PBE run on AlMnLa2O6 (P4/mmm), at 4 GPa finished: volume = 11.4 Å³ per atom
PBEsol run on SrMg2CO (P3m1) finished: volume = 15.5 Å³ per atom
MACE-MPA-0 (machine-learned potential) run on Sc2GeSnO6 (R3) finished: volume = 12.8 Å³ per atom
PBEsol run on Sc2BiLuO6 (P4/mmm) finished: volume = 12.7 Å³ per atom
PBE+D3(BJ) run on PtTaS4 (P2/m), at 0.5 GPa finished: volume = 18.9 Å³ per atom
LDA run on Co2Mn (P-3m1), +2% uniaxial strain along [1-100] finished: volume = 9.9 Å³ per atom
MACE-MPA-0 (machine-learned potential) run on NbLiO3 (R3m) finished: volume = 13.1 Å³ per atom [measured: NbLiO3 (R3c): volume 10.62 Å³/atom (293 K, diffraction)]
PBEsol run on Mg5Zn (P2/m) finished: volume = 20.8 Å³ per atom
LDA run on CdSb4Te7 (P-3m1) finished: volume = 30.5 Å³ per atom
PBE+D3(BJ) run on MoTa4S8 (P-3m1), +2.25% uniaxial strain along [0001] finished: volume = 17.6 Å³ per atom
r²SCAN run on GeOSe (P4/nmm) finished: volume = 20.1 Å³ per atom
rev-vdW-DF2 run on TaVO4 (P-4m2) finished: volume = 10.0 Å³ per atom
PET-OMat-S (machine-learned potential) run on AlInSc4N6 (C2/m), +2% uniaxial strain along [001] finished: volume = 11.4 Å³ per atom
PBE run on CsNaCl2 (R-3m), -1.5% biaxial strain in the (0001) plane finished: volume = 31.8 Å³ per atom
PBE run on ordered In0.25Ga0.75 (P63/mmc) finished: volume = 21.2 Å³ per atom
MACE-MPA-0 (machine-learned potential) run on Fe2MnNiB4 (Pm) finished: volume = 7.8 Å³ per atom